With r2SCAN, we obtain for Tl2HfS3 (space group P21/m) an average volume per atom of 25.9 Å^3/atom.
With PBE, we obtain for lithium hexafluoromanganate(IV) (space group P4_2/mnm, #136) a largest site-resolved magnetic moment of 2.39 Bohr magnetons, a saturation magnetization of 0.36 T and a magnetic energy difference ΔE = E_other − EFM (lowest-energy other order) of 0.0 meV per magnetic atom.
Calculations on Cs2Ag2ZnP2 (space group C2/m) with HSE06 yield a computed smallest direct gap of 2.51 eV, a ρ of 3.88 g/cm³ and an energy above the lowest-energy combination of other phases of -17 meV/atom.
With r2SCAN+U, we obtain for La2CuTiO6 (space group P2_1/c, #14) a ρ of 6.54 g/cm³ and an energy above the lowest-energy combination of other phases of 13 meV/atom.
Calculations on β-lead difluoride with HSE06 yield an average volume per atom of 17.6 Å^3/atom. In the lab, PbF2 (Fm-3m) shows a volume of 17.38 Å³/atom (diffraction).
Calculations on Cr2IrN (space group P-3m1) with r2SCAN yield a net magnetization of 0.00 μ_B/atom.
With an optimally tuned hybrid (PBE-based), we obtain for Be(BF4)F (space group P31c, #159) a computed difference between the minimum direct gap and the fundamental gap with the optimally tuned hybrid functional of 0.00 eV, a short-range HFX fraction αSR (tuned) of 52.7 % and a spread of the Wannier function used for tuning of 0.94 Å².
Calculations on Ti6Ga2Al (space group P63/mmc) with r2SCAN yield an average volume per atom of 16.3 Å^3/atom.
Calculations on Co4Fe3S8 (space group P222, #16) with r2SCAN yield an average volume per atom of 19.0 Å^3/atom.
With r2SCAN, we obtain for Na2TiTeO6 (space group P-31c, #163) a net magnetization of 0.00 μ_B/atom.
Calculations on molybdenum(IV) oxide (space group Imm2, #44) with PBEsol yield a net magnetization of 0.00 μ_B/atom.
Calculations on InGaS3 (space group Cmc2_1, #36) with DD-r2SCANH with spin-orbit coupling yield a computed electronic band gap of 3.26 eV. Measurements on InGaS3 (P61) find a band gap of 2.73 eV (imaging spectroscopic ellipsometry).
With r2SCAN+rVV10, we obtain for Ba5Po3F4 (space group P4/mmm, #123) a net magnetization of 0.00 μ_B/atom.
Calculations on Cs2AgTaS4 (space group C2, #5) with r2SCAN+rVV10 yield a ΔEf of -1.25 eV atom⁻¹.
Calculations on CsLuSiS4 (space group P2_1/c, #14) with HSEsol yield a computed electronic band gap of 3.92 eV.
Calculations on ordered Mg0.5Hg0.5Te (space group Pmc2_1, #26) with r2SCAN+rVV10 yield an average volume per atom of 34.1 Å^3/atom.
Calculations on BaMn2GeTe (space group I4mm, #107) with r2SCAN+rVV10 yield a net magnetization of 0.00 μ_B/atom.
With a study of an altermagnet's splitting in HSE06 (with r2SCAN+U+rVV10's k-mesh correction), we obtain for dicalcium ferrite (space group C2, #5) a mean altermagnetic spin-splitting energy calculated with the HSE06 hybrid functional of 0.080 eV.
With DD-r2SCANH, we obtain for NaAlSiS4 (space group I-4, #82) an Eg^dir − Eg (DD-r2SCANH) of 0.09 eV.
Calculations on TiGaGe (space group Fdd2, #43) (no spin) with r2SCAN yield an average volume per atom of 16.0 Å^3/atom.
With HSE06, we obtain for KClF2 (space group I4/mcm, #140) a computed electronic band gap of 4.97 eV.
With r2SCAN+rVV10, harmonic, we obtain for RbTaOF4 (space group C2/m) a lowest zone-center optical phonon frequency from r2SCAN (imaginary modes shown as negative) of -74 1/cm, an ω_max(Γ) (r2SCAN, no LO-TO splitting) of 633 1/cm, a lowest cell-doubling phonon frequency (r2SCAN, negative if imaginary) of -65 1/cm, a frequency of the most unstable phonon mode from r2SCAN (negative, or 0 if all modes are stable) of -74 1/cm and an upper limit of the r2SCAN phonon spectrum of 938 1/cm.
With r2SCAN+rVV10, we obtain for HfGeF8 (space group Cccm) a compression modulus of 44 GPa.
Calculations on Ru2CuBe3 (space group P-3m1, #164) with r2SCAN yield a ΔEf of -0.24 eV atom⁻¹.
With rev-vdW-DF2, we obtain for La2GeBr2 (space group R-3m, #166) an average volume per atom of 33.2 Å^3/atom.
With r2SCAN+rVV10, we obtain for ordered K0.5Li0.5ScSe2 (space group Cmcm, #63) a net magnetization of 0.00 μ_B/atom.
Calculations on NbVF7 (space group Cmcm, #63) with r2SCAN+U yield a ρ of 3.69 g/cm³ and an energy above the lowest-energy combination of other phases of -25 meV/atom.
With r2SCAN, we obtain for SrEuGe2 (space group Amm2) a computed electronic band gap of 0.00 eV.
With r2SCAN, we obtain for Au3Zn (space group Pm-3m) a net magnetization of 0.00 μ_B/atom.
Calculations on MnRuO4 (space group P2/c) with r2SCAN+U yield a ρ of 6.14 g/cm³ and a N(EF) of 0.24 per eV per atom.
With r2SCAN, we obtain for NaPbLuO4 (space group Pmc21) a compression modulus of 108 GPa.
With PBE, we obtain for Sr2ZrTiO6 (space group I4/m) a ρ of 5.18 g/cm³, an energy above the lowest-energy combination of other phases of 13 meV/atom and a cohesive energy of 6.54 eV atom⁻¹.